Bi3Sb5 (space group Cm), Cm order with 58% unlike pairs | PBE | D_calc 7.544 g/cc | average distance from each atom to its closest neighbor 2.974 Å | unit-cell edge length a 9.405 Å | unit-cell edge length b 8.921 Å | c-axis length 6.504 Å | angle β between the conventional lattice vectors a and c 94.36 °
K4Cl3Br (space group Pmmm) | LDA | D_calc 2.824 g/cc | average distance from each atom to its closest neighbor 3.155 Å | unit-cell edge length a 3.696 Å | unit-cell edge length b 5.236 Å | c-axis length 10.41 Å | avg. 1NN shell distance (K site) 3.334 Å
ordered W₀.₅Mo₀.₅Se₂ (space group P-6m2) | rev-vdW-DF2 | D_calc 8.008 g/cc | average distance from each atom to its closest neighbor 2.543 Å | unit-cell edge length a 3.303 Å | c-axis length 13.07 Å | avg. NN distance at the Se site (3 neighbors) 2.543 Å
Co₃Pd₃Sb₂ (space group P4mm) | PBEsol | D_calc 10.92 g/cc | average distance from each atom to its closest neighbor 2.618 Å | unit-cell edge length a 3.846 Å | c-axis length 7.604 Å | avg. NN distance at the Pd site (12 neighbors) 2.770 Å
Sc₅BN₆ (space group P3m1) | r2SCAN | D_calc 3.341 g/cc | average distance from each atom to its closest neighbor 1.971 Å | unit-cell edge length a 3.474 Å | c-axis length 15.20 Å | avg. NN distance at the Sc site (4 neighbors) 2.089 Å
cubic HfO2 (space group Fm-3m) | LDA | D_calc 11.29 g/cc; vs expt.: density 10.3 g/cm³ (fluorite, high-temperature phase)
ordered ZnSe₀.₅Te₀.₅ (space group P-4m2) | PBE | D_calc 5.322 g/cc | average distance from each atom to its closest neighbor 2.548 Å | unit-cell edge length a 4.212 Å | c-axis length 5.932 Å | minimum pair distance r_min around Zn sites 2.518 Å
Al2O2Se (space group I4/mmm) | PBE | D_calc 4.331 g/cc | average distance from each atom to its closest neighbor 2.144 Å | unit-cell edge length a 3.450 Å | c-axis length 10.62 Å | avg. NN distance at the Al site (4 neighbors) 1.919 Å
Ca2FeI6 (space group Fm-3m) | LDA | D_calc 5.402 g/cc | average distance from each atom to its closest neighbor 2.770 Å | unit-cell edge length a 10.33 Å | avg. NN distance at the Ca site (12 neighbors) 3.654 Å
D0a TaNi₃ | r2SCAN | D_calc 12.33 g/cc | average distance from each atom to its closest neighbor 2.505 Å | unit-cell edge length a 4.211 Å | unit-cell edge length b 5.064 Å | c-axis length 4.508 Å | avg. NN distance at the Ta site (12 neighbors) 2.583 Å; vs expt.: a = 4.24, b = 5.1, c = 4.52 Å (diffraction, on the paper's own axes)
PrBiS₂Cl₂ (space group P4mm) | PBE+D3(BJ) | D_calc 5.953 g/cc | average distance from each atom to its closest neighbor 2.749 Å | unit-cell edge length a 4.219 Å | c-axis length 7.598 Å | avg. 1NN shell distance (S site) 2.940 Å
Na2WO4 (space group Fd-3m), +1.6% biaxial strain in the (001) plane | PBE | D_calc 4.827 g/cc | average distance from each atom to its closest neighbor 1.978 Å | min. Na–1NN distance 2.404 Å | distance from Na to its farthest first-shell neighbor 2.482 Å | εzz (z normal to the (001) plane) -1.023 %